Measurements on unstrained Ba2Bi3 (Immm) find a band gap of 0 eV (a metal, no gap). At the HSE06 level, orthorhombic Ba<sub>2</sub>Bi<sub>3</sub> (Immm, #71) (+1% biaxial strain in the (001) plane) shows a calculated electronic band gap of 0.00 eV.

According to PET-MAD-S 1.6 (machine-learned potential), MoRu2Zn (Fm-3m) (at 10 GPa) (remark: without LO-TO splitting) has a highest phonon wavenumber at q = 0 (without LO–TO splitting) of 253 cm-1.

Experiment gives unstrained Cu2CdSiS4 (orthorhombic, Pmn21) a band gap of 2.45 eV. According to HLE17, wurtz-stannite Cu<sub>2</sub>CdSiS<sub>4</sub> (-0.75% uniaxial strain along [010]) has a calculated minimum vertical band gap of 1.991 eV.

At the PBEsol level, SrN2 (I4/mmm) shows an electron-phonon resistivity at 300 K of 12.8 μΩ cm.

At the r2SCAN level, Cd4HgTe5 (I-4m2) shows an average volume per atom of 35.3 Å^3/atom.

According to r2SCAN, tetragonal Cs<sub>3</sub>AgBr<sub>2</sub> (I4/mmm, #139) has an average volume per atom of 50.6 Å^3/atom.

Experiment gives unstrained WS2 (P63/mmc) a smallest direct gap of 1.97 eV (spectroscopic ellipsometry). According to vdW-DF-cx, hexagonal tungsten(IV) sulfide (P6<sub>3</sub>/mmc, #194) (on the lattice of WSe2) has a calculated minimum vertical band gap of 1.353 eV.

At the WC level, tetragonal digallium pentatelluride (I4/m, #87) (+1.2% biaxial strain in the (001) plane) shows a strain energy E<sub>s</sub> of 1.983 meV/atom and a half-trace of the in-plane stress tensor (compression negative) of 0.656 GPa.

At the PBEsol level, YCu3Zn2 (Cmmm) shows an average volume per atom of 15.0 Å^3/atom.

Experiment gives ZnSnSb2 (I-42d) a density of 5.752 g/cm³ (chalcopyrite, X-ray) and a = 6.284, c = 12.556 Å (295 K, powder XRD). According to r2SCAN, chalcopyrite-type zinc tin antimonide has a theoretical density of 5.627 g cm⁻³, a mean nearest-neighbour (NN) spacing of 2.693 Å, an a-axis length of 6.311 Å, a unit-cell edge length c of 12.67 Å and a mean distance d<sub>avg</sub> of the 4 nearest atoms from the Sb site of 2.740 Å.

According to r2SCAN, In2GaP3 (I-4m2) (-1.5% biaxial strain in the (001) plane) has a calculated minimum vertical band gap of 1.274 eV.

According to MS1, monoclinic MgLa<sub>2</sub>GeO<sub>6</sub> (C2/m, #12) has a calculated minimum vertical band gap of 4.668 eV.